Computed values

GaCl (Cmcm) / r²SCAN+rVV10 / volume: 23.6 Å³ per atom
TiMoS (P4/nmm) / rev-vdW-DF2 / volume: 15.8 Å³ per atom
MnCu2Be (P4/mmm) / r²SCAN / volume: 11.3 Å³ per atom
La3Ac2Ni6Si6 (I4/mmm) / r²SCAN+rVV10 / volume: 19.5 Å³ per atom
Chevrel-phase TlMo6Se8 / r²SCAN / volume: 22.3 Å³ per atom
ZnPtV2O8 (C2/m) / r²SCAN / volume: 12.2 Å³ per atom
Cs2BaW2O8 (C2/c) / r²SCAN / volume: 20.1 Å³ per atom
Na3Sc2(PO4)3 (R32) / r²SCAN / volume: 13.4 Å³ per atom [expt.: Na3Sc2(PO4)3 (Cc): volume 13.03 Å³/atom (diffraction)]
defect chalcopyrite ZnGa2Se4 / HSE06+D3 / volume: 23.1 Å³ per atom
Bi(IO3)2Cl (P-3) / vdW-DF3-opt2 / volume: 19.1 Å³ per atom
Ba2MnFeO6 (Amm2) / r²SCAN+U / volume: 13.1 Å³ per atom
SiNI (Pca21) / r²SCAN+D4 / volume: 21.2 Å³ per atom
Li3Cu5Ge4O12 (P2/m) / r²SCAN / volume: 10.4 Å³ per atom
Pd4In (I4/m) / r²SCAN / volume: 15.7 Å³ per atom
spinel Y2CdTe4 / r²SCAN / volume: 35.7 Å³ per atom
Ni3GaBi2 (R-3m) / r²SCAN / volume: 16.9 Å³ per atom